cubic boron monoarsenide, biaxially strained by -0.8% in the (111) plane; DFT (PBEsol); volume 13.4 Å³ per atom; vs lab value: unstrained BAs (F-43m): volume 13.63 Å³/atom (diffraction)
ordered Sc0.5Ga0.5N in #166; DFT (LDA); formation energy -1.31 eV per atom
fcc Ir in Fm-3m, +4.5% shear strain between [001] and [110]; DFT (PBEsol); electron-phonon coupling constant λ 0.426; electrons' mean free path at 300 K 8.513 nm; vs lab value: unstrained Ir (Fm-3m): electron–phonon coupling constant 0.33 (by McMillan's formula, from Tc and Debye temperature with mu* = 0.13)
B2 TaMo, (1,1) superlattice; DFT (PBE); density of states within about 0.4 eV of the Fermi level 0.701 states/eV per atom
rock-salt zinc monoxide; DFT (PBEsol); lattice constant a 4.274 Å; density 6.922 g/cm³; mean distance to the nearest neighbour 2.137 Å; mean distance from Zn to its 6 nearest neighbours 2.137 Å; vs lab value: a = 4.28 Å (rock-salt (NaCl), metastable, retained after pressure release, energy-dispersive X-ray diffraction), density 6.91 g/cm³ (rock salt)
ZrSiC2 in #160, uniaxial strain ∥ [0001]: +0.75%; PBEsol+SOC; electron effective mass 0.49 electron masses
Cu (copper); DFT (PBE); volume 12.1 Å³ per atom; vs lab value: volume 11.83 Å³/atom (diffraction)
BaGaSiH in #156; DFT (PBEsol); bulk modulus 53 GPa
TiSi3C4 in #115, biaxially strained by -1% in the (001) plane; HSEsol; calculated band gap 1.78 eV
CuPt-ordered In0.5Ga0.5P in #160; DFT (PBEsol); elastic constant C33 148.9 GPa; elastic constant C44 35.60 GPa; Poisson's ratio (Hill average) 0.269; Vickers hardness (empirical estimate) 6.035 GPa; longitudinal speed of sound in a polycrystal 5.301 km/s; transverse speed of sound in a polycrystal 2.978 km/s
rock-salt caesium hydride in #225; DFT (PBEsol); calculated smallest direct gap 2.048 eV; vs lab value: band gap 4.4 eV (at zero pressure)
MoAlB MAB phase; DFT (PBEsol); bulk modulus 221 GPa; vs lab value: bulk modulus 232.9 GPa (layered orthorhombic MoAlB, ceramic, 300 K, resonant ultrasound spectroscopy)
Ni3Si (trinickel silicide) in #221; DFT (PBEsol) (remark: without LO-TO splitting); highest zone-center phonon 337 cm⁻¹
Co2HfSi2 in #139; DFT (PBEsol); volume 13.0 Å³ per atom
2H-carborundum, biaxially strained by +3% in the (0001) plane; DFT (PBE); volume 11.1 Å³ per atom; vs lab value: unstrained SiC (P63mc): volume 10.34 Å³/atom (diffraction)
NbRuSi in #216; DFT (PBEsol) (remark: doubtful); phonon-limited resistivity at 300 K 65.9 μΩ cm